compound & symmetry & system & functional & volume [Å³/atom] & measured \\
\hline
yttrium niobate & P2/c & initial space group P2/c & MACE-MPA-0 (machine-learned potential) & 12.7 & YNbO4 (C2/c): volume = 12.36 Å³/atom (diffraction) \\
Ruddlesden-Popper Sr$_{2}$HfO$_{4}$ & - & -1% [100] uniaxial strain & PET-OMAD-S (machine-learned potential) & 14.9 & - \\
MnFe2CoNi8 & P4/mmm & -3% uniaxial strain along [001] & PET-OMat-S (machine-learned potential) & 11.0 & - \\
SiGeO2S2 & Cmmm & - & MACE-MPA-0 (machine-learned potential) & 13.5 & - \\
strontium titanium ruthenium oxide Sr$_{2}$TiRuO$_{6}$ & P4/mmm & (001) in-plane biaxial strain of +0.8% & PBEsol & 12.0 & - \\
cadmium sulfite & P2$_{1}$/m & - & r2SCAN & 12.5 & - \\
Fe-Co compound Fe$_{7}$Co & Im-3m & (001) in-plane biaxial strain of +1% & SevenNet-l3i5 (machine-learned potential) & 11.7 & - \\
HfZrNO & R3m & - & PBEsol & 11.6 & - \\
Heusler FeCo$_{2}$Si & - & - & PBE & 11.2 & - \\
Ca$_{6}$N$_{2}$SbAs & Fm-3m & (110) in-plane biaxial strain of +1.2% & PBE & 22.9 & - \\
ordered Ga$_{0.5}$In$_{0.5}$Sb & F-43m & - & PBE+D3 & 33.0 & - \\
tin & Fd-3m & at 8 GPa & PET-MAD-S 1.6 (machine-learned potential) & 30.8 & Sn (Fd-3m) at ambient pressure: volume = 34.19 Å³/atom (diffraction) \\
In$_{6}$SbAs$_{5}$ & P3m1 & -1% [0001] uniaxial strain & PBE+D3(BJ) & 29.7 & - \\
Mo2Cr2CN3 & P3m1 & +1% biaxial strain in the (10-10) plane & PET-OMat-S (machine-learned potential) & 9.4 & - \\
ordered NiGe$_{0.25}$Si$_{0.75}$ & R3 & (0001) in-plane biaxial strain of +0.5% & PBEsol & 11.6 & - \\
SnGe2Si2 & Cm & -2% biaxial strain in the (100) plane & MACE-MPA-0 (machine-learned potential) & 23.6 & - \\
hafnium titanium vanadium oxide HfTi$_{2}$VO$_{8}$ & Cmmm & (010) in-plane biaxial strain of +1.6% & LDA & 10.7 & - \\
zinc-blende cadmium selenide & - & - & TPSS & 29.8 & CdSe (P63mc): volume = 28.05 Å³/atom (diffraction) \\
ordered Sc$_{0.75}$Al$_{0.25}$N & Cmmm & - & LDA & 10.3 & - \\
scandium indium nitride Sc$_{5}$InN$_{6}$ & P2/m & (001) in-plane biaxial strain of +1.6% & PBEsol & 11.7 & - \\
Zn3Hg3S3TeSe2 & P31m & - & Stillinger-Weber (force field) & 24.9 & - \\
Mo-Ir-Pt compound Mo$_{4}$IrPt$_{3}$ & Pmm2 & - & LDA & 14.5 & - \\
ordered In$_{0.5}$Ga$_{0.5}$N & P3m1 & -1.5% [1-100] uniaxial strain & MACE-MPA-0 (machine-learned potential) & 13.7 & - \\
S1 Se1 Sn3 Te1 & P3m1, trigonal & - & PBEsol & 26.9 & - \\
WMo3N4 & C2/m & - & PBE & 10.1 & - \\
vanadium silver oxide V$_{2}$AgO$_{4}$ & I4$_{1}$/amd & NSP calculation & PBE & 11.5 & - \\
cobalt nickel silicide Co$_{3}$NiSi$_{8}$ & C2/m & - & SevenNet-0 (machine-learned potential) & 13.0 & - \\
SnGe$_{2}$Se$_{3}$ & P-3m1 & - & PET-MAD-S 1.6 (machine-learned potential) & 24.0 & - \\
scandium tantalum gallium arsenide ScTaGa$_{2}$As$_{2}$ & F222 & (100) in-plane biaxial strain of +1.5% & SevenNet-l3i5 (machine-learned potential) & 18.2 & - \\
Ag-Cu-Al compound AgCuAl$_{6}$ & P4/mmm & - & EAM (force field) & 16.1 & - \\
Fe2Co3PdNi2 & Pmm2 & - & PET-OMat-S (machine-learned potential) & 11.7 & - \\
CaCdAsBr & Pmm2 & at 1 GPa & r2SCAN & 33.1 & - \\